Computed values

We ran r2SCAN on LiNbO3-type MgSnO₃ and found that its cell volume per atom is 11.1 Å³/atom. We ran HSE06+D3 on CNI (R3m, #160) and found that its cell volume per atom is 28.5 Å³/atom. We ran r2SCAN+rVV10 on Pd₂S₃ (Pmmn, #59) and found that its cell volume per atom is 21.2 Å³/atom. We ran HSE06 on LiPrO₂ (P2₁/c, #14) and found that its cell volume per atom is 12.6 Å³/atom. When SnTe₅ (P2/m, #10) is calculated with optB86b-vdW, the cell volume per atom is 32.2 Å³/atom. We ran r2SCAN+rVV10 on MnFeGa2 (I4/mmm) and found that its cell volume per atom is 13.3 Å³/atom. Experimentally, K2Si4O9 (P63/m) has a volume of 12.00 Å³/atom (diffraction). When K₂Si₄O₉ (P6₃/m, #176) is calculated with r2SCAN, the cell volume per atom is 12.0 Å³/atom. When 2H-YCuO₂ (P6₃/mmc, #194) is calculated with r2SCAN, the cell volume per atom is 15.3 Å³/atom. When Ca₂BiF (P4/nmm, #129) is calculated with r2SCAN+rVV10, the cell volume per atom is 23.9 Å³/atom. As measured, BaIn2P2 (P21/m) has a volume of 26.92 Å³/atom (90 K, diffraction). When BaIn₂P₂ (P2₁/m, #11) is calculated with r2SCAN, the cell volume per atom is 27.8 Å³/atom. When Cd₃TeS₂ (Fdd2, #43) is calculated with r2SCAN+rVV10, the cell volume per atom is 27.9 Å³/atom. When V3N2 (P31m) is calculated with r2SCAN, the cell volume per atom is 9.7 Å³/atom.